First-principles data

| Crystal | Space group | Case | measured | Theory | Remark | Result |
|---|---|---|---|---|---|---|
| Pb2CdSnS4 | R-3m | - | - | evGW@r²SCAN | - | calculated smallest direct gap 0.751 eV |
| Zn2CrS4 | P1 | - | - | r²SCAN+rVV10 | not the ground state | largest spin moment on one atom 2.331 μB |
| ZrPt5Co2 | I4/mmm | spins alternating (110) planes | - | HSE12s | - | density of states within about 0.4 eV of the Fermi level 0.271 states/eV per atom; largest spin moment on one atom 2.620 μB |
| Ag3NO3Se | R3c | +1.5% uniaxial strain along [1-100] | unstrained Ag3NO3Se (R3c): a = 8.462, c = 11.372 Å (crystal structure determination) | DFT-r2SCAN | - | lattice constant a 8.532 Å; lattice constant c 11.52 Å; density 6.451 g/cm³; mean distance to the nearest neighbour 1.866 Å; shortest distance from Ag to its first shell of neighbours 2.149 Å; longest distance from Ag to its first shell of neighbours 2.186 Å |
| CuIn2AsSe2 | I-4m2 | - | - | MACE-MPA-0 (machine-learned potential) | - | shear modulus (Hill average) 19.55 GPa; Young's modulus (Hill average) 51.99 GPa; elastic constant C11 81.24 GPa; elastic constant C12 27.18 GPa; elastic constant C13 43.12 GPa; elastic constant C33 67.84 GPa |
| Sr2Pt3LiSn4 | P-4m2 | - | - | DFT-PBEsol | - | volume 23 Å³ per atom |
| Ti13Fe3 | Amm2 | - | - | vdW-DF2 | doubtful: the cells may differ in a second way, such as a distortion that only some of them made, so their differences needn't come from the stated change | density of states within about 0.4 eV of the Fermi level 1.225 states/eV per atom |
| V2MnIr9 | P4/mmm | - | - | DFT-r2SCAN | not the ground state | calculated band gap 0.0 eV |
| As2Se3 | C2/m | at 3 GPa | As2Se3 (phase not stated) at ambient pressure: electron mass 0.36 m_e | DFT (LDA) | doubtful | mean electron effective mass 0.11 electron masses |
| Ti3CoPt2Si3 | P3m1 | +2% biaxial strain in the (0001) plane | - | DFT-HSE06 | - | density of states within about 0.2 eV of the Fermi level 0.330 states/eV per atom |
| HgZn4S3Se2 | Imm2 | - | - | DFT-r2SCAN | - | hole mass (harmonic mean over directions) 0.328 m_e |
| Hg3Be5S7Se | P3m1 | - | - | DFT-r2SCAN | - | volume 19 Å³ per atom |
| SnGeTe4 | P-42c | - | - | DFT-PBEsol | - | formation energy 0.0 eV per atom |
| Mg2LaZnSb3 | P6_3/mmc | - | - | PET-OMAD-S+D3(BJ) (machine-learned potential) | without LO-TO splitting | highest zone-center phonon frequency 294 cm⁻¹ |
| ZrMo3S6Te2 | P3m1 | - | - | LAK | - | density of states within about 0.4 eV of the Fermi level 0.215 states/eV per atom |
| BaMn2As2O | P4/mmm | spins 120° spiral | - | DFT (LDA) | - | density of states within about 0.4 eV of the Fermi level 0.665 states/eV per atom; largest spin moment on one atom 2.831 μB; energy relative to the parallel start 14.61 meV per Mn atom |
| MoReS2Te2 | Imm2 | -1.6% biaxial strain in the (001) plane | - | SevenNet-0 (machine-learned potential) | - | energy relative to the unstrained cell 1.714 meV/atom; mean in-plane stress, positive in tension -0.745 GPa |
| Cd2LuPt | Cmcm | - | - | DFT-r2SCAN | - | density of states within about 0.2 eV of the Fermi level 0.412 states/eV per atom |
| C10HgMn2O10 | P-1 | at 4.5 GPa | - | DFT (LDA) | - | calculated band gap 2.9 eV |
| KIF6 | R-3m | - | - | DFT-PBEsol | - | onset of strong absorption (10 per μm) 3.843 eV; reflectance at 589 nm 7.627 %; refractive index at 589 nm 1.763; extinction coefficient at 589 nm 0.000; refractive index at 193 nm 1.875; extinction coefficient at 193 nm 0.807 |
| Ti5Mo4 | P-3m1 | -2.4% biaxial strain in the (10-10) plane | - | DFT-HSE06 | - | density of states within about 0.2 eV of the Fermi level 0.739 states/eV per atom; energy relative to the unstrained cell 15.84 meV/atom; mean in-plane stress, positive in tension -6.686 GPa |
| RbCuMnTe2 | I-4m2 | -1.2% uniaxial strain along [001] | - | DFT-HSE06 | - | mean transverse strain 0.251 % |
| Y5Sc3As2P6 | R-3m | - | - | DFT-HSE06 | doubtful: it includes the strain energy of another functional's geometry | formation energy -1.8 eV per atom |
| ZrV2N | Cmmm | - | - | MS-B86bl | - | volume 13 Å³ per atom |
| Ge2Sn3ZnO6 | P4mm | at 1 GPa | - | GW (G0W0 from r²SCAN) | - | calculated band gap 1.2 eV |
| W3Mo3Pt2 | P-4m2 | -2.4% biaxial strain in the (001) plane | - | DFT-r2SCAN | - | density of states within about 0.2 eV of the Fermi level 0.742 states/eV per atom; energy relative to the unstrained cell 16.24 meV/atom; mean in-plane stress, positive in tension -7.261 GPa |
| Rh2Ni12CuAg | Cmmm | - | - | DFT-PBEsol | - | density of states within about 0.4 eV of the Fermi level 1.485 states/eV per atom; spin polarisation near the Fermi level -48.64 %; largest spin moment on one atom 0.663 μB |
| La2Ir3CuGa4 | P-4m2 | - | - | DFT-PBEsol | without LO-TO splitting | highest zone-center phonon frequency 231 cm⁻¹ |
| Ir7Pt | Fmm2 | -1.5% uniaxial strain along [001] | - | DFT-PBEsol | - | volume 14 Å³ per atom |
| CrTiN2 | Cm | - | - | DFT-r2SCAN | - | net magnetic moment 0.0 μB per atom |
| Mg3Y2CuAu | Amm2 | - | - | PET-OMat-S (machine-learned potential) | - | volume 23 Å³ per atom |
| CoN | F-43m | - | - | WC | - | calculated band gap 0.0 eV |